Computed values

D019 Fe3Ge (P63/mmc) | MS-PBEl | density of states within about 0.2 eV of the Fermi level: 0.491 states/eV per atom | spin polarisation near the Fermi level: -16.76 % | largest spin moment on one atom: 2.252 μB; vs experiment: ordered moment = 2 μB (hexagonal kagome, Mn3Sn type, for Fe)